antifluorite Mg2Ge (Fm-3m), on the lattice of Mg2Si
functional: PBEsol
bulk elastic modulus: 56 GPa
expt.: unstrained Mg2Ge (Fm-3m): bulk modulus 54.6 GPa (Voigt average from measured stiffnesses)

YFe2C6 (#162)
functional: PBEsol
remark: doubtful: the cell's symmetry or starting geometry may have kept it from a lower structure
density: 4.178 g/cm^3
mean nearest-neighbor separation: 1.658 Å
lattice parameter a: 5.973 Å
c: 3.508 Å
average nearest-neighbor distance at the 2-coordinate C site: 1.632 Å

MnAl6Si2 (#189)
functional: MACE-MPA-0 (machine-learned potential)
remark: without LO-TO splitting
top zone-centre optical mode: 324 cm-1

W3In (#123)
functional: rev-vdW-DF2
formation energy per atom: 0.47 eV atom⁻¹

Fe2Ir5Si (#55)
functional: HSE06
remark: not the ground state
volume per atom: 13.6 Å3/atom

La3Co7Pd2 (R-3m)
functional: optB88-vdW
theoretical electronic band gap: 0.00 eV

CaSnSb2O8 (#65)
functional: rSCAN
remark: doubtful: it includes the strain energy of another functional's geometry
formation energy per atom: -1.99 eV atom⁻¹

AlB2-type WB2
functional: optB88-vdW
volume per atom: 8.9 Å3/atom
expt.: volume 8.03 Å³/atom (diffraction)

NaMoIn2F6 (#225)
functional: HSE06
highest spin magnetic moment among all atomic sites: 2.596 μB

Ba4GaTaO8 (Cmmm)
functional: HSE06+BSE
binding energy of the first direct exciton: 0.538 eV
excitation energy of the lowest-lying bright excitonic state: 4.323 eV
reflectance at 589 nm: 12.39 %
real part of the complex refractive index at 589 nm: 2.086

Fe7Pt (#65), -1% biaxial strain in the (010) plane
functional: MEAM (force field)
remark: doubtful: it relaxed to a cell whose proportions differ from the given one's by over 8%
volume per atom: 12.1 Å3/atom

Ca8Co (#225), +0.75% uniaxial strain along [110]
functional: PBEsol
E_strained − E_unstrained: 0.207 meV per atom
σ (uniaxial, tension positive): 0.224 GPa